Simulation summary

At the revPBE level, monoclinic ordered CrHf₀.₅Zr₀.₅N₂ (P2/m, monoclinic) (remark: doubtful: it includes the strain energy of another functional's geometry) shows an enthalpy of formation of -1.15 eV per atom. According to DFT (PBEsol), TiN has a C44 of 170.4 GPa, an isotropic Poisson ratio (VRH) of 0.228, a longitudinal sound velocity v_l (polycrystalline) of 10.15 km/s, an aggregate shear-wave velocity V_S of 6.026 km/s and a Debye temperature from elastic wave velocities of 944.9 K. Experiment gives TiN (Fm-3m) a C44 of 163 GPa (cubic), a Poisson's ratio of 0.25, a longitudinal speed of sound of 9.4 km/s (Brillouin scattering), a transverse speed of sound of 5.72 km/s (Brillouin scattering) and a Debye temperature of 636 K (rock-salt (B1)). At the SevenNet-l3i5 (machine-learned potential) level, tetragonal ordered Sr₀.₅Ca₀.₅RuO₃ (I4̄2m, tetragonal) ((001) in-plane biaxial strain of +1%) shows an energy difference ΔE with respect to the unstrained lattice of 1.543 meV atom⁻¹ and a half-trace of the in-plane stress tensor (compression negative) of 2.051 GPa. According to WC, trigonal Hg₂SnSe₂Te (P3m1, trigonal) (at 1.5 GPa) has a density of states within about 0.2 eV of the Fermi energy of 0.258 states/eV per atom. According to DFT (PBE), delta3-MoN ((0001) in-plane biaxial strain of -0.5%) has a volume of 10.1 Å3/atom. In the lab, unstrained MoN (P63mc) shows a volume of 10.01 Å³/atom (diffraction). At the PET-OMat-S (machine-learned potential) level, orthorhombic Ir₂PtNiSi₄ (Amm2, orthorhombic) ((010) in-plane biaxial strain of -3.6%) shows a volume of 13.6 Å3/atom. At the DFT (PBEsol) level, Sn2S3Se (Imm2) (+2.4% uniaxial strain along [100]) shows a volume of 24.2 Å3/atom. According to DFT (PBE), VTiSi2 (Pmmm) (on the lattice of HfTiSi2) has a density of states within about 0.2 eV of the Fermi energy of 0.905 states/eV per atom and a Fermi velocity averaged over the Fermi surface of 3.052 10⁵ m/s. According to DFT (PBE), tetragonal NbO₂ (P4₂/mnm, tetragonal) (keeping the IrO₂ lattice) has a density of states within about 0.2 eV of the Fermi energy of 0.752 states/eV per atom. According to PBE+U, Ca4GdB3O10 (Cm) has an enthalpy of formation of -3.39 eV per atom. At the revTPSS level, fcc Sn shows a density of states within about 0.2 eV of the Fermi energy of 0.523 states/eV per atom and a Fermi velocity averaged over the Fermi surface of 15.44 10⁵ m/s. At the LAK level, Li8HfO6 (R-3) shows an average electron effective mass of 1.59 m_0. At the DFT (LDA) level, IrNiSi2 (Pmn21) shows a volume of 12.9 Å3/atom. According to SevenNet-l3i5 (machine-learned potential), hexagonal SnS₂ (P6₂22, hexagonal) has a volume of 37.4 Å3/atom. At the r2SCAN+rVV10 level, Ta2Si2CGe3 (Cmm2) (on the lattice of Pb2Si2CGe3) shows a theoretical bandgap of 0.00 eV. According to optB88-vdW, Lu2S3 (R-3c) (+2% uniaxial strain along [11-20], other dimensions held) has a theoretical minimum vertical band gap of 2.591 eV. At the hybrid DFT (HSE06) level, trigonal CdHg₂Se₃ (P3m1, trigonal) shows a theoretical bandgap of 0.32 eV. According to revPBE, cubic TiTaRu₂ (Fm3̄m, cubic) (keeping the TiTaMo₂ lattice) (remark: doubtful) has a density of states within about 0.2 eV of the Fermi energy of 0.995 states/eV per atom. At the rev-vdW-DF2 level, monoclinic ordered W₀.₂₅Mo₀.₇₅STe (Pm, monoclinic) ((001) in-plane biaxial strain of +1.5%) shows a volume of 22.3 Å3/atom. According to GFN1-xTB (tight binding), WZ AlAs ((0001) in-plane biaxial strain of +2%) has a volume of 22.3 Å3/atom. In the lab, unstrained AlAs (F-43m) shows a volume of 22.67 Å³/atom (diffraction). At the DFT (PBEsol) level, monoclinic In₂NSb (Cm, monoclinic) (ε_[100] = -2.4%, uniaxial) (remark: doubtful: the average over energy may be far from the value at the Fermi level itself, and can even change the other way) shows a density of states within about 0.2 eV of the Fermi energy of 0.183 states/eV per atom. At the HSE06@PBE level, monoclinic Ga₂InBP₄ (Pm, monoclinic) shows a theoretical bandgap of 1.06 eV. At the DFT (PBE) level, monoclinic TaNbO₅ (Pm, monoclinic) (ε_[001] = -1.5%, uniaxial) (remark: doubtful) shows a hole effective mass (harmonic mean over directions) of 2.067 m_0. At the PBE+D3(BJ) level, trigonal ordered W₀.₇₅Mo₀.₂₅S₀.₅Se₁.₅ (P3m1, trigonal) (ε_[112̄0] = -1.2%, uniaxial) shows a mean transverse normal strain of 0.203 %.